- CoTa2O6 [P42/mnm, No. 136]: PBE+D3 (remark: D3 may have made this false) cell volume per atom 11.6 Å³/atom [measured: volume 11.43 Å³/atom (diffraction)]
- filled skutterudite CaFe4Sb12: DFT-PBEsol cell volume per atom 21.9 Å³/atom
- Fe2TiO4 [Imma, No. 74]: PET-OMATPES (a learned potential that was trained on r²SCAN), at its own relaxed structure and not DFT's (remark: in space group Pnma) cell volume per atom 10.9 Å³/atom [measured: Fe2TiO4 (Fd-3m): volume 11.14 Å³/atom (diffraction)]
- LaNiC2 [Amm2]: vdW-DF2 cell volume per atom 15.2 Å³/atom